First-principles data

HSE06+D3 gives CrO(PO4) (Pnma) a cell volume per atom of 11.7 Å3/atom. r²SCAN predicts that InAsSe (Pbam) has a cell volume per atom of 28.4 Å3/atom. r²SCAN gives SrAuO2 (C2/m) a cell volume per atom of 15.8 Å3/atom. r²SCAN+rVV10 gives Sc2SiSe (I4_1/amd) a cell volume per atom of 20.3 Å3/atom. r²SCAN gives spinel CuV2S4 a cell volume per atom of 17.1 Å3/atom. r²SCAN gives HoMn6Sn6 (P6/mmm) a cell volume per atom of 19.2 Å3/atom. r²SCAN+U gives ZnCrF5 (C2/c) a cell volume per atom of 12.0 Å3/atom. r²SCAN+rVV10 gives Mg5O4(OH)2 (R-3m) a cell volume per atom of 8.6 Å3/atom. r²SCAN gives WFe2 (I4/mmm) a cell volume per atom of 12.9 Å3/atom. r²SCAN predicts that YSc(PO4)2 (I-4m2) has a cell volume per atom of 11.3 Å3/atom. r²SCAN predicts that CaAuP (P6_3/mmc) has a cell volume per atom of 20.8 Å3/atom. When it is measured, the volume is 20.47 Å³/atom (diffraction). r²SCAN+rVV10 gives Ti2Ni2In (P4_2/mnm) a cell volume per atom of 14.6 Å3/atom. r²SCAN+rVV10 gives GeAs4Se8 (F-43m) a cell volume per atom of 25.4 Å3/atom. r²SCAN+rVV10 gives beta-beryllium hydroxide a cell volume per atom of 7.2 Å3/atom. Experiment gives it a volume of 7.38 Å³/atom (diffraction). r²SCAN gives CaMg3O4 (Cmmm) a cell volume per atom of 10.5 Å3/atom. r²SCAN predicts that BeZnPb2As4 (I-4) has a cell volume per atom of 25.0 Å3/atom.